DFT results

When strontium lead niobium oxide (SrPbNb₂O₆) in P4/mmm is calculated with DFT-r2SCAN, the V/N is 13.3 Å³ per atom.
When InLiO in P4/mmm is calculated with SevenNet-0 (machine-learned potential), the V/N is 13.9 Å³ per atom.
When CsScBr₂Cl in P4/mmm (biaxial ε∥ = +0.75%, (110) plane) is calculated with DFT-PBE, the D(E) averaged from about 0.2 eV below to about 0.2 eV above EF is 0.544 states/eV per atom.
We ran PBE+U on cesium cadmium manganese fluoride (Cs₄CdMn₃F₁₂) in R3̄m and found that its V/N is 18.9 Å³ per atom.
When Sc₂ZrAs₂Se₂ in Pmmm is calculated with LDA (VWN), the D(E) averaged from about 0.2 eV below to about 0.2 eV above EF is 0.378 states/eV per atom.
We ran DFT-PBEsol on Pb2HfSnO6 in P4/mmm (at 10 GPa) and found that its V/N is 13.0 Å³ per atom.
When HfSnSi4Ge6 in C222 is calculated with SevenNet-l3i5 (machine-learned potential), the V/N is 23.8 Å³ per atom.
We ran PBE+D3(BJ) on Mo₃ReS₅Se₃ in P3m1 (biaxially strained by +1.6% in the (0001) plane, cell otherwise fixed) and found that its magnetic moment is 0.04 μ_B/atom.
We ran DFT-PBEsol on Al₂NP in P3m1 (biaxial ε∥ = +1%, (0001) plane) and found that its lattice strain perpendicular to the (0001) planes is -0.528 %.
When fcc Co (uniaxially strained by -1% along [110]) is calculated with DFT-PBEsol, the density ρ is 9.476 g/cc, the ⟨dNN⟩ is 2.424 angstrom, the smallest first-neighbour distance of cobalt is 2.424 angstrom, the distance from Co to its farthest first-shell neighbor is 2.449 angstrom and the mean lateral strain ε_lat is 0.259 %. Experiment gives unstrained Co (β, Fm-3m) a density of 8.7 g/cm³ (293 K).
We ran DFT-PBE on Ni3FeSi4 in R3 and found that its V/N is 11.3 Å³ per atom.
When zinc-blende GaN in F-43m is calculated with DFT-PBEsol, the V/N is 11.4 Å³ per atom. Experimentally, GaN (P63mc) has a volume of 11.52 Å³/atom (diffraction).